We ran GGA-PBE on calcium zirconate in P4mm and found that its V/N is 14.6 Å3/atom. In the lab, CaZrO3 (Pm-3m) shows a volume of 12.99 Å³/atom (diffraction).
When the Fe-Co-Ni compound Fe2CoNi in P2/m is calculated with r²SCAN (remark: doubtful: it includes the strain energy of another functional's geometry), the formation enthalpy is -0.05 eV per atom.